First-principles data

| Crystal | Space group | Case | Theory | Remark | Calculated band gap Eg [eV] | experiment |
|---|---|---|---|---|---|---|
| SnHgSe2 | R3m | sheet, 2 layers | HSE06+D3(BJ) | - | 0.20 | - |
| orthorhombic Au2BiSn(100) slab | Pmmn | 11.0 Å film | HISS+SOC | - | 0.00 | - |
| η-Mn3N2(110) slab | - | 4.0 Å film | PBEsol+DMFT | not the ground state | 0.00 | - |
| galena (PbS) | - | (110) slab, 12.5 Å film | GGA-PBEsol | - | 0.97 | bulk PbS (cubic, Fm-3m): band gap 0.41 eV (298 K) |
| HfSn3S5Se3 | Pm | sheet, 1 layer | rVV10 | - | 0.17 | - |
| cubic InPd3(311) slab | Pm-3m | 4.8 Å film | HISS | - | 0.00 | - |
| hexagonal Hg2La | P6/mmm | - | rev-vdW-DF2 | - | 0.00 | - |
| Nb3Au | P4/mmm | (110) surface, 4.8 Å film | HSE06 | - | 0.00 | bulk Nb3Au (Pm-3n): band gap 0 eV (a metal, no gap) |